DFT results

LDA gives AuGaSe2 (space group No. 156) (lattice parameters set to AuScSe2 values) a density of states within about 0.2 eV of the Fermi level of 0.273 states/eV per atom. PBEsol predicts that Ba2CrVS6 (space group No. 164) (lattice parameters set to Ba2TiVS6 values) has a calculated band gap of 0.00 eV. PBEsol+D3(BJ) predicts that CdSn5O6 (space group No. 99) has a density of states within about 0.4 eV of the Fermi level of 0.159 states/eV per atom. PET-OMAD-S (machine-learned potential) gives HfCo2 (space group No. 227) (under an applied pressure of 6 GPa) a lowest optical phonon at the zone centre (negative if imaginary) of 115.2 cm⁻¹. PBE+D3 predicts that Mg2Zn2SeTe3 (space group No. 6) (biaxial ε∥ = +2%, (001) plane) has an electron effective mass of 0.11 electron masses. LAK predicts that YScO3 (space group No. 194) (biaxial ε∥ = -1.5%, (0001) plane) has a volume of 13.7 Å³ per atom. LDA predicts that HfTaNb2N4 (space group No. 10) (under an applied pressure of 2.5 GPa) has a volume of 10.4 Å³ per atom. PBE+D3(BJ) predicts that HfPtS4 (space group No. 12) has a hole mass (harmonic mean over directions) of 0.870 m_e. r2SCAN predicts that W2Mo2SeTe7 (space group Pm) (+1% biaxial strain in the (001) plane) has a calculated band gap of 0.00 eV. r2SCAN predicts that MgCo6Ge6 (space group No. 191) (biaxial ε∥ = +1%, (10-10) plane) has a volume of 12.9 Å³ per atom. When unstrained MgCo6Ge6 (P6/mmm) is measured, the volume is 13.27 Å³/atom (diffraction). PBE+D3(BJ) gives Ga4SbAs3 (space group No. 215) a calculated band gap of 0.00 eV. Measurements on GaAs0.75Sb0.25 (alloy, F-43m) find a band gap of 1.08 eV (film, 300 K, photoemission). r2SCAN predicts that InGaP2 (space group No. 31) has a hole mass (harmonic mean over directions) of 0.213 m_e. r²SCAN+rVV10 gives YTeCl (space group No. 186) (lattice parameters set to BiTeCl values) a calculated smallest direct gap of 2.503 eV. GFN1-xTB (tight binding) gives an ultrathin sheet of PtSe2 (in-plane uniaxial ε = +1%, ⊥ shortest lattice translation, other dimensions kept constant) (remark: doubtful) an electron effective mass of 0.45 electron masses. PBEsol gives Pt4GeSi3 (space group No. 6) (under uniaxial strain of +0.8% in the [010] direction) a density of states within about 0.2 eV of the Fermi level of 0.244 states/eV per atom. PET-MAD-S 1.6 (machine-learned potential) predicts that CuInTe2 (space group P4/mmm) has a volume of 25.4 Å³ per atom. Measurements on CuInTe2 (I-42d) find a volume of 29.33 Å³/atom (diffraction). PBEsol gives Mg2CdZnTe4 (space group No. 6) a calculated smallest direct gap of 1.230 eV. rSCAN gives HfSnO4 (space group I41/a) a calculated smallest direct gap of 3.513 eV. PBEsol gives Al3InSb2As2 (space group Pmm2) a lowest optical phonon at the zone centre (negative if imaginary) of 45.41 cm⁻¹. r2SCAN gives Cs2SnBrClI4 (space group No. 107) (biaxial ε∥ = +3%, (001) plane) an electron effective mass of 0.39 electron masses. WC gives an ultrathin sheet of InP (remark: doubtful) a density of states at the Fermi level of 0.182 states/eV per atom. revPBE gives D022 Ni3Ta (space group I4/mmm) a density of states within about 0.2 eV of the Fermi level of 0.377 states/eV per atom and a mean Fermi velocity of 4.344 10⁵ m/s. PBEsol predicts that YScAlN3 (space group No. 12) has a lattice constant a of 13.77 Å, a lattice constant b of 3.216 Å, a lattice constant c of 6.452 Å, a density of 4.852 g/cm³, a mean distance to the nearest neighbour of 2.105 Å and a β of the conventional cell of 103.6 °. PET-OMat-S (machine-learned potential) predicts that YGaAlN3 (space group No. 44) has a lowest optical phonon at the zone centre (negative if imaginary) of -227.5 cm⁻¹. PBEsol predicts that an ultrathin sheet of SnCrTe3 has a largest spin moment on one atom of 2.991 μB. PBEsol gives MgGeN2 (space group No. 14) an electron effective mass of 0.25 electron masses. MACE-MPA-0 (machine-learned potential) predicts that MgCr2S4 (space group No. 227) has a volume of 18.9 Å³ per atom. CHGNet 0.3.0 (machine-learned potential) gives NaNbS2 (space group No. 194) (biaxial ε∥ = +1.5%, (11-20) plane) a volume of 18.4 Å³ per atom. In the lab, unstrained NaNbS2 (P63/mmc) shows a volume of 17.81 Å³/atom (diffraction). PBEsol gives an ultrathin sheet of WMoSe4 a formation energy of -0.53 eV per atom. r2SCAN predicts that ScCdSi (space group P-6m2) has a density of states within about 0.4 eV of the Fermi level of 0.444 states/eV per atom and a highest zone-centre vibration of the computed cell of 298.0 cm⁻¹. WC predicts that ZrW2TiSi4 (space group No. 6) (biaxial ε∥ = +1.5%, (001) plane) has a density of states within about 0.2 eV of the Fermi level of 0.671 states/eV per atom. GW (G₀W₀@PBE) gives LaAlInN3 (space group No. 156) a calculated smallest direct gap of 1.053 eV.